Calculated properties

LDA predicts that the Ag-In compound AgIn (space group P3m1) (+1.6% strain applied along the [0001] axis) (remark: doubtful) has an electronic density of states near the Fermi level (within about 0.2 eV) of 0.337 states/eV per atom.

r2SCAN gives the Lu-Y-Zr-Ta compound LuYZrTa (space group Pmm2) ((001)-plane biaxial strain: -0.75%) a d_max from Y to its first coordination shell of 3.475 Å and a lattice strain perpendicular to the (001) planes of 0.679 %.

r2SCAN+D3(BJ) gives Hf2TiS6 (space group C2/m) (-2% biaxial strain in the (001) plane) (remark: doubtful) a CBM effective mass of 0.60 mₑ.

PBE predicts that WGeO4 (space group Pmn21) has a mass density of 8.353 g/cc, an average nearest-neighbor distance ⟨d_NN⟩ of 1.912 Å, an a-axis length of 2.814 Å, a b-axis length of 9.511 Å, a unit-cell edge length c of 4.760 Å and a mean distance between the tungsten site and the 6 closest atoms of 2.038 Å.

PBE predicts that the La-Mn-Au-Al compound La2MnAuAl6 (space group P4mm) has a mean atomic volume of 20.9 Å³/atom.

LDA predicts that NbP (space group Fm-3m) has a formation energy per atom of -0.71 eV/atom.

LDA predicts that Sr2ZnN2 (strontium zinc nitride) (space group I4/mmm) has a CBM effective mass of 0.33 mₑ.

PBEsol predicts that Li2NbVF6 (lithium niobium vanadium fluoride) (space group R3) (remark: doubtful) has a computed band-gap energy of 0.43 eV.

MACE-MPA-0 (machine-learned potential) predicts that Pd3Ca2Ba2CdO8 (space group P4/mmm) has a frequency of the lowest Γ-point optical mode (negative values denote imaginary frequencies) of -82.23 1/cm.

SCAN gives Zn3InScO6 (zinc indium scandium oxide) (space group R3m) (constrained to the Zn3InGaO6 lattice) a computed band-gap energy of 1.34 eV.

PBE predicts that Ga3PAs2 (space group I-4m2) (constrained to the In3PAs2 lattice) has a bulk modulus B_0 of 17 GPa.

HSE03 predicts that GaB3N2P2 (space group P-6m2) (constrained to the AlB3N2P2 lattice) has a computed lowest direct band-gap energy E_dir of 0.943 eV.

rev-vdW-DF2 predicts that AuLiB2C2 (space group P-3m1) has a formation energy per atom of 0.00 eV/atom.

HSE06 predicts that SnGe3Se4 (space group Cm) (remark: doubtful: the step to a band edge, which was taken from another method's bands, may not hold here) has a computed band-gap energy of 0.00 eV.

EAM (force field) gives β-Ta (space group P42/mnm) (+0.5% biaxial strain in the (001) plane) a mean atomic volume of 18.4 Å³/atom. As measured, unstrained Ta (P-421m) has a volume of 18.41 Å³/atom (diffraction).

WC gives Al2PAs (space group P3m1) (+3% biaxial strain in the (0001) plane, other dimensions held) a computed lowest direct band-gap energy E_dir of 1.411 eV.

HSE06 predicts that strontium titanium trioxide (SrTiO3) (space group P63/mmc) (uniaxial [1-100] strain of +2%, laterally clamped) has a computed lowest direct band-gap energy E_dir of 3.310 eV. In experiments on unstrained SrTiO3 (perovskite, Pm-3m), the smallest direct gap is 3.75 eV (ellipsometry).

PBEsol predicts that BaSrZrTiO6 (space group Pmm2) (+1.5% biaxial strain in the (001) plane) (remark: doubtful) has a hole effective mass m_h* harmonically averaged over directions of 1.500 mₑ.

MACE-MPA-0 (machine-learned potential) gives CdHgTe2 (cadmium mercury telluride) (space group P4/mmm) an elastic modulus C44 of 13.60 GPa, a Poisson's ratio (Voigt–Reuss–Hill average) of 0.334, a longitudinal sound speed in the polycrystalline material of 2.817 km s⁻¹, a speed of sound (shear waves, polycrystal) of 1.408 km s⁻¹ and a θ_D from elastic constants of 152.3 K.

PET-OMat-S (machine-learned potential) predicts that HfMoCN (space group R3m) has a mean atomic volume of 11.2 Å³/atom.

PET-OMat-S (machine-learned potential) predicts that a two-dimensional crystal of cadmium(II) selenide (CdSe) has a frequency of the lowest Γ-point optical mode (negative values denote imaginary frequencies) of 49.51 1/cm.

GFN1-xTB (tight binding) predicts that SiGe (space group Cc) ((010)-plane biaxial strain: -1%) has a mean atomic volume of 22.8 Å³/atom.

vdW-DF-cx predicts that AlBi2FeO6 (space group C2/m) has a mean atomic volume of 11.1 Å³/atom.

r2SCAN predicts that orthorhombic lanthanum orthotantalate (+3% [100]/[010] shear strain) has a computed band-gap energy of 3.84 eV.